Simulation summary

Task: estimate the r2SCAN+D3(BJ) result for monoclinic In₄AlN₃As₂ (No. 8) (+1% uniaxial strain along [010]).
Answer: N(E) within ~0.2 eV of E_F 0.057 states/eV per atom

Task: estimate the LDA (VWN) result for NbVSSe3 (P3m1).
Answer: N(E) within ~0.2 eV of E_F 0.706 states/eV per atom and highest spin magnetic moment among all atomic sites 0.003 Bohr magnetons

Q: What does GGA-PBEsol give for hexagonal intermetallic Ca₃Au₂AgTl₃ (No. 189) (+1.5% biaxial strain in the (0001) plane) (remark: doubtful)?
A: The N(E) within ~0.2 eV of E_F is 0.554 states/eV per atom and the E(ε) − E(0) is 3.016 meV/atom.

Task: estimate the optB88-vdW result for cubic intermetallic Ru₇Co (No. 225) (+1.6% biaxial strain in the (001) plane, other dimensions held).
Answer: N(E) within ~0.2 eV of E_F 1.120 states/eV per atom

Q: What does SG4 give for monoclinic Cu₂ZnSnSe₂Te₂ (No. 5) (+1.5% uniaxial strain along [001])?
A: The N(E) within ~0.2 eV of E_F is 0.079 states/eV per atom.

Task: estimate the r²SCAN result for rhombohedral PdPt₂Si₄ (palladium platinum silicide) (No. 166) (on the lattice of PdNi2Si4).
Answer: N(E) within ~0.2 eV of E_F 0.245 states/eV per atom

Task: estimate the SCAN+rVV10 result for hexagonal Hf₄C₂AsS (No. 187) (-1% uniaxial strain along [0001]).
Answer: N(E) within ~0.2 eV of E_F 0.332 states/eV per atom

Task: estimate the HSEsol result for cubic VN (at 16 GPa).
Answer: N(E) within ~0.2 eV of E_F 0.584 states/eV per atom and ⟨v_F⟩ 6.396 10⁵ m/s

Task: estimate the GAM result for orthorhombic SbAl₂NAs₂ (No. 44) (on the lattice of SbGa2NAs2).
Answer: N(E) within ~0.2 eV of E_F 0.318 states/eV per atom

Task: estimate the LDA result for monoclinic SbTeSe₃ (No. 11).
Answer: N(E) within ~0.2 eV of E_F 0.425 states/eV per atom

Experiment gives unstrained Ca2FeMoO6 (P21/c) an ordered moment of 4 μB (for Fe, neutron diffraction).
Task: estimate the TASK result for tetragonal Ca₂FeMoO₆ (calcium iron molybdenum oxide) (No. 123) (on the lattice of Sr2FeMoO6).
Answer: N(E) within ~0.2 eV of E_F 0.262 states/eV per atom, spin polarization P close to the Fermi level 12.95 % and highest spin magnetic moment among all atomic sites 4.187 Bohr magnetons

Task: estimate the MS-PBEl result for V7Ge (Pm-3).
Answer: N(E) within ~0.2 eV of E_F 0.925 states/eV per atom

Q: What does HSE give for orthorhombic intermetallic Au₅Al₃ (No. 65)?
A: The N(E) within ~0.2 eV of E_F is 0.196 states/eV per atom.

Experiment gives NbCo2Al (Fm-3m) an ordered moment of 0.67 μB (for Co).
Q: What does AM05+SOC give for Heusler NbCo2Al (Fm-3m)?
A: The N(E) within ~0.2 eV of E_F is 0.476 states/eV per atom, the highest spin magnetic moment among all atomic sites is 0.981 Bohr magnetons and the largest magnitude of the atomic orbital moment μ_L is 0.036 Bohr magnetons.

Q: What does HSE06+D3(BJ) give for Hf3SSeTe4 (P3m1) (at 8 GPa)?
A: The N(E) within ~0.2 eV of E_F is 0.177 states/eV per atom.

Q: What does HSE give for TiIr2Al (Fm-3m)?
A: The N(E) within ~0.2 eV of E_F is 0.740 states/eV per atom and the ⟨v_F⟩ is 3.522 10⁵ m/s.

Q: What does GGA-PBEsol give for IrO3 (R-3c) (-1% biaxial strain in the (11-20) plane)?
A: The N(E) within ~0.2 eV of E_F is 0.455 states/eV per atom, the E(ε) − E(0) is 2.300 meV/atom and the avg. in-plane stress (+ = tension) is -3.093 GPa.

Q: What does GGA-PBEsol give for Cu3Sb4 (C2/m) (at 7.5 GPa)?
A: The N(E) within ~0.2 eV of E_F is 0.351 states/eV per atom.

Task: estimate the OFR2 result for FeCo3Zn4 (P4/mmm).
Answer: N(E) within ~0.2 eV of E_F 0.625 states/eV per atom, spin polarization P close to the Fermi level -56.27 % and highest spin magnetic moment among all atomic sites 2.448 Bohr magnetons

Q: What does r²SCAN give for tetragonal ZrWCoSi₂ (zirconium tungsten cobalt silicide) (No. 119)?
A: The N(E) within ~0.2 eV of E_F is 0.576 states/eV per atom, the spin polarization P close to the Fermi level is -18.29 % and the highest spin magnetic moment among all atomic sites is 1.480 Bohr magnetons.

Task: estimate the LDA+U result for CuInSn2O6 (R3) (-4.5% uniaxial strain along [0001]).
Answer: N(E) within ~0.2 eV of E_F 0.443 states/eV per atom

Q: What does HISS+SOC give for monoclinic Hf₂ZrVMn₂Si₄ (No. 8) (+2.4% uniaxial strain along [010])?
A: The N(E) within ~0.2 eV of E_F is 0.350 states/eV per atom.

Task: estimate the LDA result for Os2O2BrCl3 (C2).
Answer: N(E) within ~0.2 eV of E_F 0.256 states/eV per atom

Q: What does SG4 give for tetragonal Ag₄SeO₅ (No. 87)?
A: The N(E) within ~0.2 eV of E_F is 0.411 states/eV per atom.